Computed values

With r²SCAN, we obtain for trigonal SnGe4Si7 in P3m1, no. 156 a length of lattice vector a of 3.961 Å, a unit-cell parameter c of 19.46 Å, a volumetric mass density of 3.805 g cm⁻³ and a mean nearest-neighbour distance of 2.401 Å.
With r²SCAN, we obtain for TiO2(B) (+0.5% uniaxial strain along [010]) a length of lattice vector a of 12.16 Å, a lattice parameter b of 3.752 Å, a unit-cell parameter c of 6.552 Å, a volumetric mass density of 3.710 g cm⁻³, a mean nearest-neighbour distance of 1.853 Å and a min. O–1NN distance of 1.764 Å. Measurements on TiO2 (C2/m) find a = 12.197, b = 3.754, c = 6.535 Å (on the paper's own axes). Measurements on unstrained TiO2 (TiO2(B), monoclinic, C2/m) find a density of 3.73 g/cm³.
With GGA-PBEsol, we obtain for orthorhombic TiBi2O5 in Cmc2_1, no. 36 a length of lattice vector a of 15.75 Å, a lattice parameter b of 5.574 Å, a unit-cell parameter c of 5.500 Å, a volumetric mass density of 7.510 g cm⁻³ and a mean nearest-neighbour distance of 1.989 Å.
Calculations on B2 MgLa in Pm-3m with r²SCAN yield a length of lattice vector a of 3.976 Å, a volumetric mass density of 4.310 g cm⁻³ and a mean nearest-neighbour distance of 3.444 Å. Experiment gives it a = 3.965 Å (CsCl type, 298 K).
Calculations on tetragonal ordered CdGe0.5Si0.5As2 in I-4, no. 82 with r²SCAN yield a length of lattice vector a of 5.950 Å, a unit-cell parameter c of 11.12 Å, a volumetric mass density of 5.276 g cm⁻³ and a mean nearest-neighbour distance of 2.446 Å.
With r²SCAN, we obtain for cubic AlRu2Nb in Fm-3m, no. 225 (+1.5% uniaxial strain along [111]) a length of lattice vector a of 6.168 Å, a volumetric mass density of 9.116 g cm⁻³, a mean nearest-neighbour distance of 2.659 Å, a min. Al–1NN distance of 2.659 Å, a maximum first-shell bond length around aluminum of 2.706 Å and an average strain perpendicular to the loading direction of -0.411 %. When unstrained AlRu2Nb (Fm-3m) is measured, a = 6.15 Å (295 K, powder X-ray diffraction).
With r²SCAN, we obtain for In2AlN3 in I-4m2 a length of lattice vector a of 3.371 Å, a unit-cell parameter c of 14.46 Å, a volumetric mass density of 6.036 g cm⁻³, a mean nearest-neighbour distance of 2.039 Å, a min. N–1NN distance of 1.934 Å and a maximum first-shell bond length around nitrogen of 2.154 Å.
Calculations on HfZr2S3Te3 in Cm with r2SCAN+D3(BJ) yield a length of lattice vector a of 19.72 Å, a lattice parameter b of 3.790 Å, a unit-cell parameter c of 6.537 Å, a volumetric mass density of 5.735 g cm⁻³, a mean nearest-neighbour distance of 2.647 Å and a cell angle beta (conventional cell) of 95.53 °.
Calculations on tetragonal BaS3 in P-42_1m, no. 113 (+0.5% biaxial strain in the (001) plane) with HSE yield a length of lattice vector a of 6.934 Å, a unit-cell parameter c of 4.194 Å, a volumetric mass density of 3.846 g cm⁻³, a mean nearest-neighbour distance of 2.351 Å, a min. S–1NN distance of 2.058 Å and a maximum first-shell bond length around sulfur of 2.058 Å. Experiment gives unstrained BaS3 (P-421m) a = 6.871, c = 4.168 Å (single crystal, X-ray diffraction) and a density of 3.94 g/cm³.
Calculations on tetragonal GaCo2W in P4/mmm, no. 123 with GGA-PBEsol yield a length of lattice vector a of 2.697 Å, a unit-cell parameter c of 6.621 Å, a volumetric mass density of 12.81 g cm⁻³, a mean nearest-neighbour distance of 2.490 Å and a mean interatomic distance between cobalt and its 12 nearest neighbouring atoms of 2.583 Å.
With r²SCAN, we obtain for CaMg2As2 in P-3m1 a length of lattice vector a of 4.345 Å, a unit-cell parameter c of 7.122 Å, a volumetric mass density of 3.401 g cm⁻³, a mean nearest-neighbour distance of 2.728 Å and a mean interatomic distance between arsenic and its 7 nearest neighbouring atoms of 2.841 Å. In the lab, it shows a = 4.34, c = 7.13 Å (Al2CaSi2 type, X-ray diffraction) and a density of 3.4 g/cm³ (Al2CaSi2 type, X-ray density).
With HSE, we obtain for monoclinic Pb3SSe2 in C2/m, no. 12 a length of lattice vector a of 7.474 Å, a lattice parameter b of 4.315 Å, a unit-cell parameter c of 10.57 Å, a volumetric mass density of 7.905 g cm⁻³, a mean nearest-neighbour distance of 3.039 Å and a mean interatomic distance between selenium and its 6 nearest neighbouring atoms of 3.077 Å.
With r²SCAN, we obtain for tetragonal Ag3PdSc4 in P4/mmm, no. 123 a length of lattice vector a of 3.381 Å, a unit-cell parameter c of 13.57 Å, a volumetric mass density of 6.525 g cm⁻³ and a mean nearest-neighbour distance of 2.916 Å.
With r²SCAN, we obtain for CsVOBrCl3 in P1 a length of lattice vector a of 5.423 Å, a lattice parameter b of 6.295 Å, a unit-cell parameter c of 7.042 Å, a volumetric mass density of 3.148 g cm⁻³ and a mean nearest-neighbour distance of 2.271 Å.
Calculations on rhombohedral Sb2Se2Te in R-3m, no. 166 (at 3 GPa) with r2SCAN+D3(BJ) yield a length of lattice vector a of 4.052 Å, a unit-cell parameter c of 28.34 Å, a volumetric mass density of 6.539 g cm⁻³, a mean nearest-neighbour distance of 2.845 Å, a min. Te–1NN distance of 3.097 Å and a maximum first-shell bond length around tellurium of 3.097 Å. In the lab, Sb2Se2Te (hexagonal, R-3m) at ambient pressure shows a = 4.12, c = 29.5 Å (single crystal, approximate, end of single-phase solid solution range).
With r²SCAN, we obtain for MgBe2As2 in P-3m1 a length of lattice vector a of 3.782 Å, a unit-cell parameter c of 6.413 Å, a volumetric mass density of 4.017 g cm⁻³ and a mean nearest-neighbour distance of 2.390 Å. When MgBe2As2 (P-3m1) is measured, a = 3.781 Å (Guinier powder X-ray diffraction).